Computed values

CuY2Ge (space group P21/m, #11) by r2SCAN -> site-projected magnetic moment of Ge -0.03 Bohr magnetons
Fr2NaCmI6 (space group Fm-3m, #225) by r²SCAN+rVV10 -> μ_Cm 6.80 Bohr magnetons
VEuSrO2Br2 (space group I4mm, #107) by r²SCAN+U -> site-projected magnetic moment of Eu 6.78 Bohr magnetons
NiAs-type chromium monoselenide (space group P63/mmc, #194) by r2SCAN -> site-projected magnetic moment of Cr 3.71 Bohr magnetons, site-projected magnetic moment of Se -0.10 Bohr magnetons; vs expt.: ordered moment 2.9 μB (powder, for Cr, in the basal plane, neutron diffraction)
vanadium trifluoride (space group C2/c, #15) by r²SCAN+U -> site-projected magnetic moment of V 1.54 Bohr magnetons
Tl2Cr2TaSe6 (space group C2/m) by r²SCAN+rVV10 -> site-projected magnetic moment of Cr 3.04 Bohr magnetons, site-projected magnetic moment of Ta 0.49 Bohr magnetons
TiMnCo2Pt2Al2 (space group P-4m2) by r2SCAN -> site-projected magnetic moment of Ti -0.09 Bohr magnetons, site-projected magnetic moment of Mn 3.77 Bohr magnetons, site-projected magnetic moment of Co 1.58 Bohr magnetons, site-projected magnetic moment of Pt 0.22 Bohr magnetons
Cu3Pd4Fe2 (space group C2/m, #12) by r2SCAN -> site-projected magnetic moment of Fe 3.39 Bohr magnetons
FeV2Ti8 (space group C2/m, #12) by r2SCAN -> site-projected magnetic moment of V -1.87 Bohr magnetons, site-projected magnetic moment of Fe -1.34 Bohr magnetons
Ga3RuLa (space group Pm-3m, #221) by r2SCAN -> site-projected magnetic moment of Ru 0.07 Bohr magnetons
Ru18Ni2Ti9B8 (space group P4/mbm, #127) by r2SCAN -> site-projected magnetic moment of Ni 0.93 Bohr magnetons
K4Y3UTe8 (space group R-3m) by r²SCAN+rVV10 -> site-projected magnetic moment of U 2.80 Bohr magnetons